Simulation summary

compound, space group, theory, result, observed
Ba2ScBiO6, P4/mmm, AM05, calculated electronic band gap 0.00 eV, -
bcc Fe, -, DFT-PBEsol, atomic volume 10.8 Å3/atom, "volume 11.77 Å³/atom (300 K, diffraction)"